Within DFT-PBEsol, the (111) surface of L12 Fe3Ni (8.0 Å thick layer) is found to have a work function Φ of 5.12 eV. In the lab, the (110) surface of Ir (Fm-3m) shows a work function of 5.42 eV (single crystal, (110) face, recommended value from a review of measurements). The (110) surface of iridium (12.2 Å thick layer) was studied in r2SCAN+rVV10, where its work function Φ equals 5.06 eV. A nanosheet of Cu1 S2 Sn1 (space group P4mm) (2 layers thick) was studied in DFT (LDA) (remark: doubtful), where its work function Φ equals 4.48 eV. The (100) surface of Cu3Se2 (space group P-421m) (6.2 Å film) was studied in vdW-DF-C09, where its work function Φ equals 5.48 eV. In experiments on NbN (phase not stated), the work function is 3.92 eV. Within DFT-r2SCAN, the (110) surface of zinc blende niobium mononitride (space group F-43m) (6.7 Å thick layer) is found to have a work function Φ of 4.10 eV. The (11-20) surface of CoNiSi4 (space group R-3m) (5.6 Å film) was studied in DFT (LDA), where its work function Φ equals 5.10 eV. Within DFT-PBEsol, the (010) surface of Mo1 W3 (space group Immm) (8.9 Å thick layer) is found to have a work function Φ of 4.85 eV. Within DFT-PBEsol, the (0001) surface of Ba1 Pb3 (space group R-3m) (22.9 Å thick layer) is found to have a work function Φ of 3.18 eV. The (110) surface of Ag1 Li2 Pd1 (space group Fm-3m) (4.2 Å thick layer) was studied in DFT-PBE, where its work function Φ equals 3.29 eV. Within rSCAN, the (10-10) surface of LiC6 (space group P6/mmm) (11.2 Å film) is found to have a work function Φ of 5.72 eV. The (010) surface of C2 Hf3 N3 Si1 Zr3 (space group Cm) (5.0 Å thick layer) was studied in DFT-PBEsol, where its work function Φ equals 3.28 eV. Within DFT-PBE, the (10-10) surface of C3 Hf1 Ta2 (space group P-3m1) (5.5 Å thick layer) is found to have a work function Φ of 4.57 eV. The (110) surface of B2 AlRu (8.5 Å thick layer) was studied in RPBE, where its work function Φ equals 4.64 eV. The (110) surface of AuLiGa (space group F-43m) (10.6 Å film) was studied in PBE+D3(BJ), where its work function Φ equals 3.48 eV. Within DFT (LDA), the (010) surface of Ge1 Pd2 Si1 (space group Pmc21) (6.2 Å thick layer) (remark: doubtful) is found to have a work function Φ of 4.60 eV. Experiment gives the (110) surface of NiAl (Pm-3m) a work function of 4.81 eV (CsCl structure (B2), (110) face, photoemission low-energy cutoff). Within DFT (LDA), the (110) surface of B2 NiAl (space group Pm-3m) (14.3 Å film) is found to have a work function Φ of 4.87 eV. The (110) surface of Cr1 N2 Ti1 (space group P4/mmm) (8.3 Å thick layer) was studied in DFT-PBEsol, where its work function Φ equals 3.42 eV. As substituting for Se (next to 3 Zn) in a sheet of ZnBi2Se4 (25% As) was studied in DFT-PBEsol (remark: doubtful), where its work function Φ equals 5.48 eV. The (100) surface of Ba1 Sn1 (space group Cmcm) (10.7 Å thick layer) was studied in DFT-PBEsol, where its work function Φ equals 2.83 eV. A (001)-oriented slab of Bi1 Sn1 (ca. 10 Å thick, outermost tin exchanged for zinc) was studied in DFT (LDA), where its work function Φ equals 4.37 eV. The (0001) surface of Mn3 Sn1 (space group P63/mmc) (6.5 Å thick layer) was studied in DFT-r2SCAN, where its work function Φ equals 4.22 eV. Within DFT (LDA), the (100) surface of Ge2 Ir1 Pt1 (space group Pmn21) (7.3 Å thick layer) is found to have a work function Φ of 5.02 eV. The (11-20) surface of MnCo (space group P-6m2) (6.1 Å film) was studied in DFT-PBEsol (remark: doubtful), where its work function Φ equals 4.17 eV. A (111) film of LuH2 (about 14 Å thick) was studied in DFT-PBEsol, where its work function Φ equals 3.13 eV. A Br dopant on a S site in a sheet of zirconium(IV) sulfide (1 in every 24 substituted) was studied in DFT-PBEsol (remark: doubtful), where its work function Φ equals 5.32 eV. The (010) surface of Al6 Co1 Ni3 Ru2 (space group Cmmm) (12.5 Å thick layer) was studied in DFT-PBE, where its work function Φ equals 4.85 eV. The (100) surface of Co1 Cu1 Ni1 (space group I4mm) (4.9 Å thick layer) was studied in DFT-PBE, where its work function Φ equals 4.12 eV. The (0001) surface of Rh3 Si2 (space group P-3m1) (5.0 Å thick layer) was studied in DFT-PBEsol, where its work function Φ equals 4.57 eV. The (0001) surface of Co2 Ni1 (space group P-3m1) (18.0 Å thick layer) was studied in vdW-DF2, where its work function Φ equals 5.07 eV. Within DFT-r2SCAN, the (110) surface of Li2 Pt1 Sb1 (space group F-43m) (18.0 Å thick layer) is found to have a work function Φ of 4.06 eV. The (11-20) surface of tungsten dinitride (space group P63/mmc) (8.7 Å thick layer) was studied in DFT-PBEsol, where its work function Φ equals 3.97 eV. Within DFT-PBE, a (10-10) film of LiAuSn (about 8 Å thick, with Sb for the outermost Sn) (remark: doubtful) is found to have a work function Φ of 4.43 eV.